With r2SCAN, we obtain for Ti2Se [P6_3/mmc, #194] a cell volume per atom of 17.5 Å3/atom. In experiments on Ti2Se (Pnnm), the volume is 16.46 Å³/atom (diffraction). Calculations on Zn2Al [P-3m1] with r2SCAN yield a cell volume per atom of 15.0 Å3/atom.